Calculated properties

Formula & Symmetry & Theory & Cell volume per atom [Å^3/atom] & experiment \\
\hline
LuYCl6 & P312 & r2SCAN0 & 31.7 & - \\
NFO & R3m, No. 160 & r2SCAN & 10.4 & - \\
MoAl4 & C2 & r2SCAN & 15.2 & - \\
LaRhSi3 & I4mm & r2SCAN & 18.0 & - \\
bismuth orthosilicate & I$\bar{4}$3m, No. 217 & r2SCAN & 13.3 & Bi4Si3O12 (I-43d): volume = 14.28 Å³/atom (diffraction) \\
lithium orthothiostannate & I$\bar{4}$2m, No. 121 & r2SCAN+rVV10 & 21.0 & - \\
ZrH$_{4}$Si$_{2}$O$_{4}$ & P$\bar{4}$m2, No. 115 & r2SCAN+D4 & 15.1 & - \\
ludwigite-type NiCo$_{2}$O$_{2}$(BO$_{3}$) & - & r2SCAN+U & 9.1 & - \\